NaMnN2 (space group I-42d) by DFT (r2SCAN) → energy of formation -0.29 eV/atom
FeTiO$_{3}$ (space group P1) by r2SCAN+U → largest atomic moment 3.43 μB, lead of parallel spins over the best other order -21 meV per magnetic atom; vs expt.: FeTiO3 (ilmenite, R-3): ordered moment = 4 μB (for Fe)
La$_{3}$NSe$_{3}$ (space group Pnma), start: r²SCAN by GW (G₀W₀@r2SCAN) → calculated band gap 2.26 eV
Na$_{2}$Mg(CO$_{3}$)$_{2}$ (space group R$\bar{3}$) by r2SCAN+rVV10 → volume 10.2 Å³/atom; vs expt.: volume = 10.54 Å³/atom (diffraction)
rhodochrosite (MnCO₃) (space group #167), transition: Néel by r2SCAN+U fit to orders, Monte Carlo → Néel temperature by the fit to orders 27 K; vs expt.: Néel temperature = 32 K (calcite, approximate)
tetragonal HfO$_{2}$ by DFT (r2SCAN) → volume 11.1 Å³/atom; vs expt.: HfO2 (P21/c): volume = 11.53 Å³/atom (diffraction)
CsDyZnTe$_{3}$ (space group Cmcm) by DFT (r2SCAN) → volume 36.8 Å³/atom; vs expt.: volume = 35.46 Å³/atom (153 K, diffraction)
TiTaOs$_{2}$ (space group Cmmm) by DFT-PBE → net moment 0.00 μB/atom
SrIBr (space group Pnma) by r2SCAN+rVV10 → density 4.93 g/cm³, energy above competing phases -16 meV/atom, cohesive energy 3.84 eV/atom
TlAl$_{3}$TeO$_{8}$ (space group R$\bar{3}$m) by r2SCAN+rVV10 → volume 14.9 Å³/atom
CsMn4AsSe3 (space group Amm2) by r2SCAN+rVV10 → largest atomic moment 4.01 μB, magnetisation 0.00 T, lead of parallel spins over the best other order -435 meV per magnetic atom
HoScO$_{2}$Cl$_{2}$ (space group P2$_{1}$/m) by r2SCAN+rVV10 → density 5.31 g/cm³
CuInP$_{2}$Se$_{6}$ (space group P31c) by DFT-PBE → volume 27.8 Å³/atom
SiClF$_{3}$ (space group R3m) by hybrid DFT (HSE06) → calculated least direct gap 8.09 eV
AgBiFe$_{2}$O$_{5}$ (space group P4/mmm) by r2SCAN+rVV10 → volume 12.5 Å³/atom
NaUTaO$_{6}$ (space group P2$_{1}$) by the learned potential PET-OMATPES, at its own relaxed structure and not DFT's → volume in a learned potential, at its own relaxed structure 13.91 Å³ per atom, formation energy in a learned potential, at its own relaxed structures -3.036 eV per atom, energy above rivals in a learned potential, at its own relaxed structures 24 meV per atom
K2TeI6 (space group I4/m) by DFT (r2SCAN) → net moment 0.00 μB/atom
CdMnOF$_{2}$ (space group Cc) by r2SCAN+U → volume 13.4 Å³/atom
Tl$_{2}$CrCl$_{5}$ (space group P4/mmm) by r2SCAN+U → volume 28.9 Å³/atom
C15 EuIr$_{2}$ by DFT (r2SCAN) → energy of formation -0.58 eV/atom
Tm$_{2}$Zr$_{2}$O$_{5}$Te$_{2}$ (space group I4/mmm) by r2SCAN+rVV10 → shear modulus 38 GPa, Young's modulus 92 GPa
CuScS$_{2}$ (space group Pnma) by DD-r2SCANH with spin-orbit coupling → excess of the least direct gap over the band gap by DD-r2SCANH 0.21 eV
CsFeBr$_{2}$F (space group I4/mmm) by DFT (r2SCAN) → density 3.10 g/cm³, energy above competing phases 59 meV/atom, cohesive energy 3.50 eV/atom
LiMn$_{3}$O$_{6}$ (space group Immm) by DFT (r2SCAN) → largest atomic moment 3.24 μB, magnetisation 0.00 T, lead of parallel spins over the best other order -32 meV per magnetic atom
Rb$_{3}$TiCl$_{2}$F$_{4}$ (space group P4/mmm) by r2SCAN+U → net moment 0.00 μB/atom
alpha-VO(SO$_{4}$) by DFT (r2SCAN) → net moment 0.14 μB/atom
CsHf$_{3}$TlBi$_{4}$ (space group P6/mmm), no spin by DFT (r2SCAN) → energy of formation -0.21 eV/atom
In$_{2}$Nb$_{3}$S$_{6}$ (space group R32) by r2SCAN+rVV10 → net moment 0.00 μB/atom
Ba$_{2}$InTaO$_{6}$ (space group Fm$\bar{3}$m) by G₀W₀@r2SCAN → least direct gap by G0W0 from r2SCAN 6.38 eV, excess of the least direct gap over the band gap by G0W0 from r2SCAN 0.03 eV
Sc2Ta6Be2C9 (space group R-3m) by DFT (r2SCAN) → energy of formation -0.69 eV/atom
NbSeI3 (space group C2/c) by r2SCAN+rVV10 → density 5.43 g/cm³, energy above competing phases 2 meV/atom, cohesive energy 3.40 eV/atom
ScZr$_{2}$ReCu$_{2}$ (space group P$\bar{3}$m1) by DFT (r2SCAN) → energy of formation -0.23 eV/atom